At the r²SCAN level, CsCl-type CaTl shows a V/N of 28.7 Å³/atom. In experiments on it, the volume is 28.47 Å³/atom (diffraction).

At the r²SCAN+rVV10 level, tetragonal CsIn₄Bi₃ in P4/mmm, no. 123 shows a V/N of 34.9 Å³/atom.

At the r²SCAN level, trigonal Na₂PtF₆ in P321, no. 150 shows a V/N of 14.2 Å³/atom.

At the r²SCAN level, tetragonal Ta₂Nb₃S₂ in I4/mmm, no. 139 shows a V/N of 17.4 Å³/atom.

According to r²SCAN, orthorhombic LaBeC₅ in Amm2, no. 38 has a V/N of 11.6 Å³/atom.

According to r²SCAN+rVV10, orthorhombic ScZrTe₄I in Pmm2, no. 25 has a V/N of 34.0 Å³/atom.

At the r²SCAN level, tetragonal Nb₂RuH in I4/mcm, no. 140 shows a V/N of 13.4 Å³/atom.

At the r²SCAN level, orthorhombic LaIrGe₂ in Cmcm, no. 63 shows a V/N of 20.9 Å³/atom.

According to r²SCAN, hexagonal LaAgCd in P-6m2, no. 187 has a V/N of 25.5 Å³/atom.

According to GGA-PBEsol, hexagonal LaPd₅ in P6/mmm, no. 191 has a V/N of 17.9 Å³/atom. Experimentally, it has a volume of 17.97 Å³/atom (diffraction).

At the r²SCAN level, tetragonal CaNiSi₃ in P4mm, no. 99 shows a V/N of 16.2 Å³/atom.

According to r²SCAN, rhombohedral Mg₃SbAs in R-3, no. 148 has a V/N of 25.1 Å³/atom.

At the r²SCAN level, orthorhombic Sr₂SnO₄ in Cmce, no. 64 shows a V/N of 14.9 Å³/atom.

According to r²SCAN+rVV10, TlGeBrF2 in P21/m has a V/N of 23.4 Å³/atom.

At the r²SCAN level, trigonal CoAs₂O₆ in P-31m, no. 162 shows a V/N of 9.9 Å³/atom.

At the HSE06 level, tetragonal Cu₂HgI₄ in I-4, no. 82 shows a V/N of 34.5 Å³/atom. In the lab, Cu2HgI4 (I-42m) shows a volume of 32.45 Å³/atom (diffraction).